[vdW-DF3-opt1] Ge (I4/mmm): cell volume per atom = 18.5 Å^3/atom; vs experimental value: Ge (Fd-3m): volume 22.64 Å³/atom (298 K, diffraction)
[SCAN+rVV10] C (No. 166), +1.2% uniaxial strain along [0001]: cell volume per atom = 9.0 Å^3/atom; vs experimental value: unstrained C (Fd-3m): volume 5.67 Å³/atom (313 K, diffraction)
[mBEEF] YCu3P (No. 99): cell volume per atom = 15.3 Å^3/atom
[SevenNet-0 (machine-learned potential)] Nb2CrMo3 (R-3m): cell volume per atom = 16.4 Å^3/atom
[DFT (PBEsol)] PbSnSe2 (P4/mmm), -0.8% biaxial strain in the (001) plane: cell volume per atom = 27.0 Å^3/atom
[vdW-DF3-opt2] WTlOBr4 (No. 12): cell volume per atom = 26.0 Å^3/atom
[DFT (PBEsol)] TiAu4 (No. 87), +0.75% uniaxial strain along [100]: cell volume per atom = 16.5 Å^3/atom
[r2SCAN+D3(BJ)] Ca2SrTi2O7 (No. 139): cell volume per atom = 12.1 Å^3/atom
[r2SCAN+D3(BJ)-ATM] Cd3HgTe4 (No. 160): cell volume per atom = 34.8 Å^3/atom
[DFT (r2SCAN)] Ca2Mg3La (No. 123): cell volume per atom = 31.5 Å^3/atom
[WC] AuZn (No. 141): cell volume per atom = 15.5 Å^3/atom; vs experimental value: AuZn (Pm-3m): volume 15.48 Å³/atom (diffraction)
[DFT (PBEsol)] ZrVInC (P-3m1): cell volume per atom = 15.5 Å^3/atom
[OFR2] NiCuAg3 (No. 8): cell volume per atom = 14.4 Å^3/atom
[DFT (PBEsol)] LiO (No. 136), -2% biaxial strain in the (001) plane: cell volume per atom = 9.4 Å^3/atom; vs experimental value: unstrained LiO (P63/mmc): volume 8.47 Å³/atom (diffraction)
[DFT (PBEsol)] FeSi-type RhGe: cell volume per atom = 14.2 Å^3/atom; vs experimental value: RhGe (Pnma): volume 15.01 Å³/atom (diffraction)
[DFT (PBEsol)] Ca2YS3 (No. 164), -3% uniaxial strain along [0001]: cell volume per atom = 21.2 Å^3/atom
[DFT (r2SCAN)] MgIn3O (No. 221): cell volume per atom = 22.1 Å^3/atom
[r2SCAN+rVV10] PtSSe (No. 31): cell volume per atom = 20.6 Å^3/atom
[DFT (PBEsol)] cubic perovskite CsHgF3, -2.4% biaxial strain in the (111) plane: cell volume per atom = 18.9 Å^3/atom; vs experimental value: unstrained CsHgF3 (Pm-3m): volume 19.09 Å³/atom (diffraction)
[hybrid DFT (HSE06)] Zn5InTe (No. 123): cell volume per atom = 20.3 Å^3/atom
[DFT (LDA)] Al2NP (No. 160): cell volume per atom = 14.5 Å^3/atom
[DFT (PBEsol)] NaAg2BiBr4Cl2 (No. 1): cell volume per atom = 27.9 Å^3/atom
[rev-vdW-DF2] LuRuSn (No. 129): cell volume per atom = 22.1 Å^3/atom
[DFT (PBEsol)] CrGeF6 (R-3): cell volume per atom = 13.5 Å^3/atom
[HSE12s] Ta2Nb7 (No. 12): cell volume per atom = 17.9 Å^3/atom
[AM05] Ca2PdAu (No. 225), +1% biaxial strain in the (110) plane: cell volume per atom = 22.3 Å^3/atom
[rVV10] HfSnPt2Se8 (No. 10), +2.4% uniaxial strain along [100]: cell volume per atom = 24.5 Å^3/atom
[optB88-vdW] BaAg2Sn2 (No. 139): cell volume per atom = 28.5 Å^3/atom; vs experimental value: volume 26.26 Å³/atom (diffraction)
[SevenNet-0 (machine-learned potential)] YScInAl (No. 99): cell volume per atom = 23.0 Å^3/atom
[r2SCAN-L] InAl2N3 (No. 156), -2% uniaxial strain along [0001]: cell volume per atom = 11.9 Å^3/atom
[DFT (r2SCAN)] BaCu2SiSe2Te2 (No. 5): cell volume per atom = 27.6 Å^3/atom
[DFT (PBEsol)] BeCdSi2As4 (No. 82): cell volume per atom = 21.2 Å^3/atom